{"compound": "tetragonal Ce1 La1 O2 Te1", "space_group": "I4mm, No. 107", "system": "(100) face, d_slab = 4.1 Å", "method": "PBE", "E_vac − E_VBM [eV]": 2.33}
{"compound": "tetragonal ZnCr2S4 (zinc thiochromite)", "space_group": "I4_1/amd, No. 141", "method": "LDA", "remark": "doubtful: the moment doesn't fit the electron count, so bands are partly filled on this k-mesh", "maximum spin magnetic moment on a single atom [Bohr magnetons]": 3.199}
{"compound": "trigonal ordered In0.5Ga0.5Sb", "space_group": "P3m1, No. 156", "system": "(11-20) face, d_slab = 4.5 Å", "method": "PBEsol+D3", "specific surface energy [J/m²]": 0.53}
{"compound": "tetragonal La1 O1 Sb1 Se2", "space_group": "P4/nmm, No. 129", "system": "(100) face, d_slab = 6.1 Å", "method": "HSEsol", "theoretical energy gap [eV]": 0.00, "measured": "bulk La1 O1 Sb1 Se2 (P4/nmm): band gap = 1.0 eV (powder, diffuse reflectance)"}